First-principles data

β-NaSn by r²SCAN → average volume per atom 30 Å³/atom [measured: volume 29.73 Å³/atom (diffraction)]
LaPd$_{8}$Cu$_{4}$ intermetallic (I4/mmm, no. 139) by r²SCAN → average volume per atom 15 Å³/atom
Rb3Ag2F6 (I4/mmm) by r²SCAN → average volume per atom 19 Å³/atom
Zr5CoSb3 (P63/mcm) by r²SCAN → average volume per atom 21 Å³/atom
ordered Mg$_{0.25}$Hg$_{0.25}$Cd$_{0.5}$Te (I$\bar{4}$2m, no. 121) by r2SCAN+rVV10 → average volume per atom 34 Å³/atom
PrRuO3 (Pnma) by r²SCAN → average volume per atom 12 Å³/atom
Sn$_{2}$As$_{2}$Te$_{5}$ (Cm, no. 8) by r2SCAN+rVV10 → average volume per atom 30 Å³/atom
IrIn5 (Pmma) by r²SCAN → average volume per atom 23 Å³/atom